{"compound": "GeSi6C3", "space_group": "R3m", "system": "at p = 3 GPa", "method": "r2SCAN+rVV10", "remark": "doubtful: the cell's symmetry or starting geometry may have kept it from a lower structure", "DOS within ~0.2 eV of EF [states/eV per atom]": 0.273}
{"compound": "TaPt2Te6", "space_group": "C2/m", "system": "cell parameters taken from Zr2TaTe6", "method": "rev-vdW-DF2", "DOS within ~0.2 eV of EF [states/eV per atom]": 0.674}
{"compound": "Co2Cu3Mo", "space_group": "P-6m2", "method": "AM05", "DOS within ~0.2 eV of EF [states/eV per atom]": 0.979, "spin polarisation of the electronic states near the Fermi level [%]": -48.95, "largest atomic spin magnetic moment [Bohr magnetons]": 1.763}
{"compound": "L10 FePt", "space_group": "P4/mmm", "system": "+4.5% shear strain between [110] and [001]", "method": "revTPSS", "DOS within ~0.2 eV of EF [states/eV per atom]": 0.621, "average Fermi velocity [10⁵ m/s]": 5.281, "spin polarisation of the electronic states near the Fermi level [%]": -39.04, "largest atomic spin magnetic moment [Bohr magnetons]": 2.922, "strain-induced change in total energy [meV atom⁻¹]": 11.21, "shear stress [GPa]": 5.901, "lab value": "FePt (P4/mmm): ordered moment 2.8 μB (for Fe, by neutron diffraction, on a bulk sample)"}
{"compound": "CaMgCu2As2", "space_group": "P-3m1", "method": "optPBE-vdW", "DOS within ~0.2 eV of EF [states/eV per atom]": 0.059}
{"compound": "Cd3S2Te", "space_group": "Immm", "method": "r2SCAN-L", "DOS within ~0.2 eV of EF [states/eV per atom]": 0.107}
{"compound": "GaPt2Sc3", "space_group": "Immm", "system": "(010) plane strained biaxially by +1%", "method": "r²SCAN", "DOS within ~0.2 eV of EF [states/eV per atom]": 0.487, "strain-induced change in total energy [meV atom⁻¹]": 1.524, "average in-plane normal stress (+ tensile, − compressive) [GPa]": 1.417}
{"compound": "C15 Ni2Hf", "method": "r²SCAN", "DOS within ~0.2 eV of EF [states/eV per atom]": 0.561, "shear modulus (VRH average) [GPa]": 94.32, "E_Hill [GPa]": 243.6, "elastic stiffness constant C11 [GPa]": 308.1, "elastic stiffness constant C12 [GPa]": 137.6, "elastic stiffness constant C44 [GPa]": 100.9}
{"compound": "BiAuNi2", "space_group": "F-43m", "method": "PBEsol", "DOS within ~0.2 eV of EF [states/eV per atom]": 0.832, "average Fermi velocity [10⁵ m/s]": 3.642}
{"compound": "TaW2TiC4", "space_group": "C2/m", "method": "SOGGA", "DOS within ~0.2 eV of EF [states/eV per atom]": 0.272}
{"compound": "CoPd2Ti", "space_group": "P4/mmm", "system": "cell parameters taken from HfPd2Co", "method": "PBEsol", "DOS within ~0.2 eV of EF [states/eV per atom]": 0.730, "average Fermi velocity [10⁵ m/s]": 2.245, "spin polarisation of the electronic states near the Fermi level [%]": -85.30, "largest atomic spin magnetic moment [Bohr magnetons]": 1.079, "magnetocrystalline anisotropy energy (positive for an easy axis) [meV atom⁻¹]": -0.013, "uniaxial magnetocrystalline anisotropy constant Ku (positive for easy axis) [MJ/m³]": -0.146}
{"compound": "SrPt4Sn", "space_group": "F-43m", "method": "PBEsol", "DOS within ~0.2 eV of EF [states/eV per atom]": 0.581, "shear modulus (VRH average) [GPa]": 24.65, "E_Hill [GPa]": 70.29, "elastic stiffness constant C11 [GPa]": 214.8, "elastic stiffness constant C12 [GPa]": 129.1, "elastic stiffness constant C44 [GPa]": 16.73}
{"compound": "AuAl", "space_group": "P21/m", "system": "+0.5% uniaxial strain along [001]", "method": "r2SCAN+rVV10", "DOS within ~0.2 eV of EF [states/eV per atom]": 0.218}
{"compound": "Ga2Pt4TaSc", "space_group": "P-6m2", "system": "at p = 3 GPa", "method": "r2SCAN+SOC", "DOS within ~0.2 eV of EF [states/eV per atom]": 0.405}
{"compound": "Re5Si", "space_group": "Cmmm", "method": "r²SCAN", "DOS within ~0.2 eV of EF [states/eV per atom]": 0.959}
{"compound": "CuBa2O3", "space_group": "Immm", "system": "(001) plane strained biaxially by +3.6%", "method": "LDA", "DOS within ~0.2 eV of EF [states/eV per atom]": 0.112, "strain-induced change in total energy [meV atom⁻¹]": 19.66, "average in-plane normal stress (+ tensile, − compressive) [GPa]": 5.285}
{"compound": "MgIr2Ga2", "space_group": "P4/mbm", "system": "at 6 GPa", "method": "OFR2", "DOS within ~0.2 eV of EF [states/eV per atom]": 0.238}
{"compound": "VInCaF6", "space_group": "P312", "method": "optPBE-vdW", "remark": "doubtful: the run may have ended in a false, metastable or unconverged electronic or spin state", "DOS within ~0.2 eV of EF [states/eV per atom]": 0.916, "spin polarisation of the electronic states near the Fermi level [%]": 100}
{"compound": "Sn2Cu2AgAu2", "space_group": "C2/m", "method": "r2SCAN+SOC", "remark": "doubtful", "DOS within ~0.2 eV of EF [states/eV per atom]": 0.309}
{"compound": "AlGa3N2As2", "space_group": "Pm", "method": "HSE06", "DOS within ~0.2 eV of EF [states/eV per atom]": 0.072}
{"compound": "Mn2CoGe", "space_group": "F-43m", "system": "at 16 GPa", "method": "r²SCAN", "remark": "doubtful", "DOS within ~0.2 eV of EF [states/eV per atom]": 0.477, "average Fermi velocity [10⁵ m/s]": 2.509, "spin polarisation of the electronic states near the Fermi level [%]": 99.95, "largest atomic spin magnetic moment [Bohr magnetons]": 3.141}
{"compound": "Ba2AsVN4", "space_group": "P4mm", "system": "cell parameters taken from Ba2SbVN4", "method": "r²SCAN", "DOS within ~0.2 eV of EF [states/eV per atom]": 0.170}
{"compound": "Co2NbB4", "space_group": "Immm", "system": "cell parameters taken from CrCo2B4", "method": "HSE06", "DOS within ~0.2 eV of EF [states/eV per atom]": 0.166}
{"compound": "PdCoRuV", "space_group": "Pmmm", "method": "r²SCAN", "DOS within ~0.2 eV of EF [states/eV per atom]": 0.747, "average Fermi velocity [10⁵ m/s]": 3.535, "shear modulus (VRH average) [GPa]": 146.0, "E_Hill [GPa]": 369.3, "νH": 0.265, "polycrystalline longitudinal elastic wave velocity vl [km/s]": 6.639}
{"compound": "NiCo3Fe3", "space_group": "I4mm", "system": "(110) plane strained biaxially by -1.2%", "method": "r²SCAN", "DOS within ~0.2 eV of EF [states/eV per atom]": 0.699, "spin polarisation of the electronic states near the Fermi level [%]": -63.48, "largest atomic spin magnetic moment [Bohr magnetons]": 2.910, "strain-induced change in total energy [meV atom⁻¹]": 1.040, "average in-plane normal stress (+ tensile, − compressive) [GPa]": -1.310}
{"compound": "CdNi3", "space_group": "I4/mmm", "method": "PBEsol", "DOS within ~0.2 eV of EF [states/eV per atom]": 1.339, "average Fermi velocity [10⁵ m/s]": 1.808, "spin polarisation of the electronic states near the Fermi level [%]": -56.19, "shear modulus (VRH average) [GPa]": 51.52, "E_Hill [GPa]": 140.6, "elastic stiffness constant C11 [GPa]": 202.4}
{"compound": "Ta2CrSe4", "space_group": "C2/m", "method": "BEEF-vdW", "DOS within ~0.2 eV of EF [states/eV per atom]": 0.484, "spin polarisation of the electronic states near the Fermi level [%]": 38.42, "largest atomic spin magnetic moment [Bohr magnetons]": 3.187}
{"compound": "Cu2Ni3Co5", "space_group": "Amm2", "method": "r²SCAN", "DOS within ~0.2 eV of EF [states/eV per atom]": 0.913, "spin polarisation of the electronic states near the Fermi level [%]": -69.83, "largest atomic spin magnetic moment [Bohr magnetons]": 1.891}
{"compound": "Cd5Y4La", "space_group": "P4/mmm", "system": "cell parameters taken from LaY4In5", "method": "r²SCAN", "DOS within ~0.2 eV of EF [states/eV per atom]": 0.942}
{"compound": "Sn2PtSrGe", "space_group": "I4mm", "system": "cell parameters taken from SrNiSn2Ge", "method": "PBEsol", "DOS within ~0.2 eV of EF [states/eV per atom]": 0.257, "shear modulus (VRH average) [GPa]": 35.05, "E_Hill [GPa]": 94.69, "elastic stiffness constant C11 [GPa]": 150.7, "elastic stiffness constant C12 [GPa]": 69.19, "elastic stiffness constant C13 [GPa]": 90.61}
{"compound": "AgPt2", "space_group": "I4/mmm", "method": "r2SCAN+SOC", "DOS within ~0.2 eV of EF [states/eV per atom]": 0.849}
{"compound": "LaLi2Si2", "space_group": "P4/mmm", "method": "vdW-DF2", "DOS within ~0.2 eV of EF [states/eV per atom]": 0.552}